First-principles data

RaZrV2O8 (space group #164)
functional: DFT-r2SCAN
V/N: 17.3 A^3/atom

Ag2PdAuI6 (space group #2)
functional: r²SCAN+rVV10
V/N: 32.3 A^3/atom

C6H12Cl2HgN4O3 (space group P-1)
functional: r²SCAN+rVV10
V/N: 10.3 A^3/atom
lab value: volume 10.76 Å³/atom (294 K, diffraction)

Sc3FeRh4 (space group #123)
functional: DFT-r2SCAN
V/N: 15.7 A^3/atom